HfPtGa5 in P4/mmm, #123 by r2SCAN => elastic shear modulus 34 GPa, E-modulus 92 GPa
Li2GeTeO6 in P-31c by r2SCAN => elastic shear modulus 29 GPa, E-modulus 78 GPa
cesium dichloroiodate (CsICl2) in Pa-3, #205 by r2SCAN => elastic shear modulus 2 GPa, E-modulus 6 GPa
Rb4RaU3O12 in Cm, no spin by r²SCAN+rVV10 => elastic shear modulus 23.2 GPa, E-modulus 62.4 GPa
RhPdCd2H2 in P4/mmm by r2SCAN => elastic shear modulus 33 GPa, E-modulus 90 GPa
VPt3 in P63/mmc, #194, no spin by PBE => elastic shear modulus 76 GPa, E-modulus 207 GPa
LuAuSi in P-6m2, #187 by r2SCAN => elastic shear modulus 71 GPa, E-modulus 176 GPa
lithium vanadium diphosphate (LiVP2O7) in P21, #4 by r²SCAN+U => elastic shear modulus 49 GPa, E-modulus 119 GPa
V2Mn4AlSi in P4/mmm, #123 by r2SCAN => elastic shear modulus 81 GPa, E-modulus 198 GPa
MgGe2F6 in C2/c, #15 by r2SCAN => elastic shear modulus 6.3 GPa, E-modulus 16.1 GPa
YPtAs in F-43m by r2SCAN => elastic shear modulus 37 GPa, E-modulus 100 GPa
Ti2VIr3Ga3 in P63/mcm, #193 by PBE => elastic shear modulus 45.6 GPa, E-modulus 127 GPa
MgPdGa2 in Cmcm, #63 by r2SCAN => elastic shear modulus 28 GPa, E-modulus 76 GPa
w-boron nitride in P63mc, #186 by r2SCAN => elastic shear modulus 405 GPa, E-modulus 903 GPa [experiment: BN (hexagonal, P63/mmc): Young's modulus 33.9 GPa (ceramic, 296 K, hot-pressed, anisotropic, perpendicular direction); BN (zincblende, F-43m): shear modulus 399 GPa (single crystal, Brillouin scattering)]
ScPt2Si in Cmcm by r2SCAN => elastic shear modulus 78 GPa, E-modulus 206 GPa
TaReCoGe in F-43m, #216 by r2SCAN => elastic shear modulus 61 GPa, E-modulus 168 GPa